When orthorhombic PdRbCsBr5Cl (Imm2, orthorhombic) is calculated with rev-vdW-DF2, the atomic volume is 32 Å3/atom.

When trigonal ordered Cd0.5Hg0.5S (P3m1, trigonal) (-2% uniaxial strain along [0001]) is calculated with Stillinger-Weber (force field), the lowest optical-branch frequency at the BZ center (negative for an imaginary mode) is 74.85 cm-1.

We ran PBE on monoclinic Cu4Mn5As4 (C2/m, monoclinic) and found that its lattice parameter a is 13.87 Å, its b-axis length is 3.724 Å, its unit-cell edge length c is 9.902 Å and its ∠(a, c) of the conventional cell is 134.3 degrees.

As measured, Sc2O3 (Ia-3) has a volume of 11.89 Å³/atom (296 K, diffraction). When monoclinic Sc2O3 (C2/m, monoclinic) is calculated with r²SCAN+rVV10, the atomic volume is 12 Å3/atom.

We ran r²SCAN on hexagonal Zr2CTe (P63/mmc, hexagonal) and found that its crystallographic density D_x is 7.326 g/cm3, its mean nearest-neighbour distance is 2.520 Å, its lattice parameter a is 3.564 Å, its unit-cell edge length c is 13.28 Å and its mean bond length between the Te site and its 6 nearest neighbours is 2.971 Å.

Experimentally, unstrained SiO2 (P6222) has a volume of 13.23 Å³/atom (diffraction). We ran r²SCAN+D3(BJ) on hexagonal SiO2 (P6222, hexagonal) (+1.5% uniaxial strain along [1-100]) and found that its atomic volume is 14 Å3/atom.

When Ru2CuNi (P2/m) (at 5 GPa) is calculated with LDA, the atomic volume is 12 Å3/atom.

Experiment gives ZrN (Fm-3m) a formation enthalpy of -364.91 kJ/mol (298 K). When rock-salt ZrN is calculated with TPSS, the ΔE_f is -1.9 eV/atom.

When trigonal ordered Ga0.5Al0.5Sb (P3m1, trigonal) is calculated with PBEsol, the atomic volume is 29 Å3/atom.

When rhombohedral AlBNAs (R3m, rhombohedral) is calculated with r²SCAN, the ΔE_f is -0.3 eV/atom.

When trigonal Ga2AlIn3As6 (P31m, trigonal) is calculated with PET-OMAD-S (machine-learned potential), the second-order elastic constant C44 is 25.45 GPa, the Hill-averaged Poisson ratio is 0.287, the empirically estimated Vickers hardness is 4.431 GPa, the longitudinal wave speed c_L in a polycrystal is 4.344 km/s, the polycrystalline shear wave velocity is 2.372 km/s and the Debye temperature derived from elastic moduli is 267.7 K.

When rhombohedral YLiNCl (R3m, rhombohedral) is calculated with PET-OMat-S+D3(BJ) (machine-learned potential) (remark: without LO-TO splitting), the highest phonon wavenumber at q = 0 (without LO–TO splitting) is 452 cm-1.

We ran PBE on rhombohedral Sn2Si3C2Ge3 (R3m, rhombohedral) and found that its ΔE_f is 0.4 eV/atom.

When orthorhombic W2Ta2C3N (Fmm2, orthorhombic) (-4.5% biaxial strain in the (001) plane, other dimensions held) is calculated with PBE, the mean nearest-neighbour distance is 2.143 Å, the shortest center-to-vertex distance in the N coordination polyhedron is 2.155 Å and the d_max from N to its first coordination shell is 2.173 Å.

We ran PBEsol+D3(BJ) on I-AuBr (+2% biaxial strain in the (110) plane, other dimensions held) and found that its theoretical band gap is 1.9 eV.

Experimentally, CoVSi (Pnma) has a volume of 12.23 Å³/atom (293 K, diffraction). We ran PET-OMat-S (machine-learned potential) on cubic CoVSi (F-43m, cubic) and found that its atomic volume is 13 Å3/atom.

When rhombohedral ordered Si2.5Ge0.5C2 (R3m, rhombohedral) is calculated with PBEsol, the lattice parameter a is 3.053 Å, the unit-cell edge length c is 44.45 Å, the crystallographic density D_x is 3.624 g/cm3 and the mean nearest-neighbour distance is 1.939 Å.

When GaAlBAs3 (P3m1) (+1.6% biaxial strain in the (0001) plane, other dimensions held) is calculated with PBE (remark: doubtful: the gap is so narrow that the bands may be crossed or inverted), the theoretical band gap is 0.1 eV.

Experimentally, Cu (Fm-3m) at ambient pressure has a melting point of 1083 °C (annealed). We ran PBEsol on fcc Cu (at 1.5 GPa) and found that its density of states within about 0.2 eV of the Fermi energy is 0.294 states/eV per atom, its average Fermi velocity is 11.01 10⁵ m/s and its melting point is 1446 K.

We ran optB86b-vdW on tetragonal GaPb (I-4m2, tetragonal) and found that its ΔE_f is 0.2 eV/atom.

When hexagonal ordered Ta0.5Nb0.5C (P-6m2, hexagonal) is calculated with AM05, the density of states within about 0.2 eV of the Fermi energy is 0.421 states/eV per atom and the average Fermi velocity is 6.327 10⁵ m/s.

When rhombohedral AlHf5SiC3 (R3m, rhombohedral) is calculated with r²SCAN (remark: doubtful: it includes the strain energy of another functional's geometry), the ΔE_f is -0.9 eV/atom.

When B5Sb3As2 (Imm2) is calculated with LDA, the theoretical band gap is 0.6 eV.

We ran PBE on a 2D sheet of GaSe (+0.5% uniaxial strain along a shortest lattice vector) and found that its ΔE vs. the undeformed cell is 0.102 meV per atom and its uniaxial stress (tension positive) is 0.324 N/m.

We ran LDA on rhombohedral Al3Cu (R-3m, rhombohedral) (+1.5% biaxial strain in the (11-20) plane) and found that its density of states within about 0.2 eV of the Fermi energy is 0.356 states/eV per atom and its average Fermi velocity is 10.34 10⁵ m/s.

We ran PBEsol on trigonal VNaS2 (P-3m1, trigonal) and found that its ΔE_f is -1.0 eV/atom.

When monoclinic Al3GaZn2O8 (Cm, monoclinic) (-4.5% biaxial strain in the (010) plane, other dimensions held) is calculated with LDA, the ΔE vs. the undeformed cell is 65.67 meV per atom and the avg. in-plane stress (+ = tension) is -25.66 GPa.

We ran PBEsol on cubic Sr3SbCl3 (Pm-3m, cubic) and found that its second-order elastic constant C44 is 12.75 GPa, its Hill-averaged Poisson ratio is 0.239, its longitudinal wave speed c_L in a polycrystal is 4.035 km/s, its polycrystalline shear wave velocity is 2.361 km/s and its Debye temperature derived from elastic moduli is 240.2 K.

We ran PBE on orthorhombic ordered WGe0.5Si1.5 (Amm2, orthorhombic) (+1.5% biaxial strain in the (100) plane) and found that its density of states within about 0.2 eV of the Fermi energy is 0.156 states/eV per atom, its ΔE vs. the undeformed cell is 10.00 meV per atom and its avg. in-plane stress (+ = tension) is 7.159 GPa.

We ran revTPSS on Pb8S3Se3Te2 (Pm) (remark: doubtful) and found that its hole effective mass m_h* harmonically averaged over directions is 0.258 m₀.

We ran r²SCAN on cubic Al2CoRu (Fm-3m, cubic) (remark: doubtful) and found that its density of states within about 0.2 eV of the Fermi energy is 0.372 states/eV per atom.

We ran PBEsol on Hf2NbVN4 (C2/m) (+1.6% uniaxial strain along [010]) and found that its d_max from N to its first coordination shell is 2.241 Å and its average strain perpendicular to the loading direction is -0.447 %.